When Sc₂InAlN₄ [P4mm] (+2.25% isotropic strain within the (001) plane) is calculated with HSE, the calculated direct gap Eg,dir is 1.486 eV, the strain energy is 11.50 meV/atom and the average of the two in-plane principal stresses (tension taken as positive) is 7.306 GPa. When CaMg2PdPt [Cmcm] is calculated with r²SCAN, the lowest ω_opt(Γ) (< 0 if imaginary) is 55.99 cm⁻¹. When Ca₂SnSe₂S₂ [Pbam] is calculated with GGA-PBEsol, the formation energy is -1.4 eV atom⁻¹. When orthorhombic CuGeO₃ [Pmma] (+1% isotropic strain within the (001) plane) is calculated with LDA (remark: not the ground state), the calculated bandgap energy is 0.0 eV. Experimentally, unstrained CuGeO3 (Pmma) has an optical gap of 3.5 eV (roughly, at an unstated temperature, from the absorption edge). When ZnY₂ScN [P4/mmm] is calculated with GGA-PBEsol, the bulk modulus is 95 GPa. We ran HSE on YNiB₂ [Amm2] (4 GPa) and found that its average volume per atom is 13 A^3/atom. When Li₂ZnSiTe₄ [I-42m] is calculated with optB88-vdW, the average volume per atom is 29 A^3/atom. When LaRhSi₃ [I4mm] is calculated with GGA-PBEsol, the lowest ω_opt(Γ) (< 0 if imaginary) is 130.1 cm⁻¹. We ran GGA-PBEsol on InAlPSb [Pmm2] (-2% isotropic strain within the (001) plane) and found that its strain energy is 6.233 meV/atom and its average of the two in-plane principal stresses (tension taken as positive) is -1.825 GPa. We ran GGA-PBEsol on CsNaLa₂O₄ [P-6m2] and found that its formation energy is -2.7 eV atom⁻¹. When pyrite-type PtP₂ is calculated with r²SCAN, the average volume per atom is 16 A^3/atom. Experiment gives it a volume of 15.40 Å³/atom (diffraction). When Sr₄NiAu [P4/mmm] is calculated with r2SCAN+rVV10, the average volume per atom is 34 A^3/atom.